Simulation summary

DFT (PBEsol) predicts that orthorhombic PtNi3Si4 in Pmc2_1 has an electronic DOS in a window of about ±0.4 eV centered on the Fermi energy of 0.295 states/eV per atom. PET-OMAD-S (machine-learned potential) gives trigonal TaTi2C2N in P-3m1 a formation energy from the elements of -1.25 eV per atom. DFT (PBEsol) predicts that tetragonal Sr2TiNbO6 in P4/mmm (+2.4% uniaxial strain along [001]) has an average strain perpendicular to the loading direction of -0.473 %. DFT (PBEsol) predicts that BaPbTi2O6 in Amm2 (at 6 GPa) has a largest Pb–ligand distance in the first coordination shell of 2.862 Å and a volume change of -4.191 %. MACE-MPA-0 (machine-learned potential) predicts that tetragonal Ba2Sn2O5Te in I422 (at 2 GPa) has a V/N of 18.4 A^3/atom. DFT (PBE) predicts that NiPt7Si8 in Pm has a V/N of 15.0 A^3/atom. RPBE predicts that orthorhombic OsMnO4 in Cmmm (remark: doubtful: it relaxed to a cell whose proportions differ from the given one's by over 8%) has a V/N of 10.7 A^3/atom. r²SCAN+D3(BJ)-ATM+SOC predicts that cubic HfZrMo4 in F-43m (at 15 GPa) has a V/N of 16.8 A^3/atom. LDA+SOC predicts that Pb4Bi2PN in Amm2 (remark: doubtful: it includes the strain energy of another functional's geometry) has a formation energy from the elements of 0.29 eV per atom. DFT (PBE) predicts that monoclinic HgZnGaP2 in P2/m has a V/N of 19.4 A^3/atom. DFT (PBE) predicts that hexagonal AlCu in P-6m2 (+2% uniaxial strain along [1-100]) has an average strain perpendicular to the loading direction of -0.682 %. HSE06 hybrid DFT gives Li3CuF6 in R-3 a calculated E_g of 3.62 eV. Experiment gives MgGeO3 (Pbca) an optical gap of 5.68 eV (polycrystal, 295 K, diffuse reflectance). HSE06@PBE gives MgGeO3 in R32 a calculated E_g of 4.90 eV. r2SCAN meta-GGA gives trigonal AuCuSn2 in P3m1 (-2% uniaxial strain along [0001]) a V/N of 20.6 A^3/atom. r2SCAN meta-GGA predicts that tetragonal LuMn4Al8 in I4/mmm (at 4 GPa) has a V/N of 13.8 A^3/atom. MACE-MPA-0 (machine-learned potential) predicts that tetragonal indium in I4/mmm has a highest phonon frequency at q = 0 for the cell used in the calculation of 88.50 cm⁻¹.